When Sr4MgZnPt6F36 in P-1 is calculated with r2SCAN0, the E_form is -2.54 eV/atom. When scandium telluride (Sc2Te3) in R-3c is calculated with r2SCAN+rVV10, the modulus of rigidity is 27 GPa and the Young's modulus is 69 GPa. When neutral Vac_O in InSiAsO6 in P312 (μ_O at the O-rich limit) is calculated with HSE, the defect formation enthalpy ΔHf is 4.41 eV. We ran r2SCAN+rVV10 on LiSb2Te2 in Cm and found that its average volume per atom is 29.6 Å³ per atom. We ran r²SCAN on Sr7ZnMn16F48 in P31m and found that its ρ_calc is 3.74 g cm⁻³, its E_compound − E_competing phases is 61 meV per atom and its cohesive energy (E_coh) is 4.71 eV/atom. When Be4AsPI2 in I-42m is calculated with r2SCAN+rVV10, the average volume per atom is 20.0 Å³ per atom. We ran r²SCAN on Y2Zr2N3 in C2/m and found that its ρ_calc is 6.16 g cm⁻³, its E_compound − E_competing phases is 42 meV per atom, its cohesive energy (E_coh) is 6.53 eV/atom and its electronic density of states at the Fermi level N(EF) is 0.33 per eV per atom. When gadolinium lutetium oxide (GdLuO3) in Pnma is calculated with r²SCAN, the ρ_calc is 9.19 g cm⁻³, the E_compound − E_competing phases is 46 meV per atom and the cohesive energy (E_coh) is 7.12 eV/atom. When Zr6As5N2H2 in R-3m is calculated with r2SCAN+D4, the modulus of rigidity is 48 GPa and the Young's modulus is 121 GPa. We ran r²SCAN on TiSn3O5 in Pmc21 and found that its average volume per atom is 15.6 Å³ per atom. We ran r2SCAN+rVV10 on the (1 1 0) surface plane of cesium silver neodymium chloride (Cs2AgNdCl6) in Fm-3m (remark: 4f levels left out) and found that its ionization potential (IP) is 6.67 eV. When neutral Vac_Mg in Mg5Tl2In12Si5As4P20 in I-4 is calculated with r²SCAN, the change in net spin moment caused by a single vacancy is 1.22 μ_B. We ran r2SCAN+U on La3CuO6 in P2/m and found that its average volume per atom is 14.9 Å³ per atom. We ran r²SCAN on Tl2GeO3 in Cmc21 and found that its ρ_calc is 7.80 g cm⁻³, its E_compound − E_competing phases is 22 meV per atom and its cohesive energy (E_coh) is 4.08 eV/atom. We ran r2SCAN+rVV10 on the (101) surface of NdAgCl4 in I41/a (remark: perhaps lowered by a distortion) and found that its surface formation energy is 0.35 J/m². We ran band alignment (HSE06, as a correction to r2SCAN+rVV10) on the (0 1 0) surface plane of lanthanum gallium nitride (La2GaN3) in C2/c (against: GaN) (remark: about 1.5 eV less on a face of like energy) and found that its barrier height for electron injection from GaN (HSE06) is 3.05 eV. When Sc4Ge3Se in Cmcm is calculated with r²SCAN, the E_form is -1.14 eV/atom. When argyrodite Ag8GeS6 is calculated with HSE, the average volume per atom is 20.6 Å³ per atom. Measurements on it find a volume of 19.99 Å³/atom (diffraction). We ran r²SCAN on intermetallic TaCu4 in I4/m and found that its average volume per atom is 12.8 Å³ per atom. When Pb2CrTaO6 in R-3 is calculated with r²SCAN, the E_form is -2.23 eV/atom. We ran r²SCAN on the (0001) surface plane of intermetallic Co4OsPt3 in P-6m2 and found that its ΔE_ads(H2O) at the r²SCAN level is -0.49 eV. We ran r²SCAN on Ba2HfSnO6 in Fm-3m and found that its average volume per atom is 14.3 Å³ per atom. When AlSiTe in R-3m (temperature: 300, carriers: electrons, doping: 19) is calculated with AMSET in r2SCAN with spin-orbit coupling, the electron mobility at 300 K (AMSET) is 121 cm²/(V s), the Seebeck coefficient calculated with AMSET at 300 K and an electron concentration of 10¹⁹ cm⁻³ is -410 μV K⁻¹ and the AMSET power factor at 300 K and optimal electron doping is 50.5 μW/(cm K²). We ran r²SCAN on Cu_i in lithium indium nitride (Li3In17N18) in Cm and found that its ΔV_rel(Cu_i) is 15.5 Å^3 and its Cu-induced change in net cell magnetic moment (one atom added) is 0.00 μ_B. We ran r²SCAN on zirconium gold nitride (Zr2Au2N) in R-3m and found that its E_form is -0.97 eV/atom. When scandium indium oxide (ScIn7O12) in R-3 (gap: HSE06, wavelength: 589, thickness: 500) is calculated with r2SCAN with independent particles and HSE06's gap, at long wavelengths, the long-wavelength refractive index (IPA) is 2.01 and the IPA birefringence Δn(0) in the static limit is 0.047. When thorium zinc gallium silicide (Th8Zn5Ga3Si10) in Amm2 is calculated with r²SCAN, the computed Eg is 0.00 eV. When niobium nitride (NbN) in P-62m is calculated with GGA-PBEsol, the average volume per atom is 11.2 Å³ per atom. When NbN (Fm-3m) is measured, the volume is 10.50 Å³/atom (diffraction). When NaFeTiO4 in Pmc21 (elements: metals) is calculated with r2SCAN+U, the lowest E_f (antisite pair) is -0.06 eV. We ran r2SCAN+rVV10 on uzonite (As4S5) and found that its magnetic moment is 0.00 μB per atom. We ran r2SCAN+rVV10 on Ag3GeTe4 in I-42m and found that its E_form is -0.04 eV/atom. When the (0 3 1) surface plane of HfTa2Ir2CuInSn2 in Imm2 is calculated with r²SCAN (remark: may be polar), the surface formation energy is 1.90 J/m².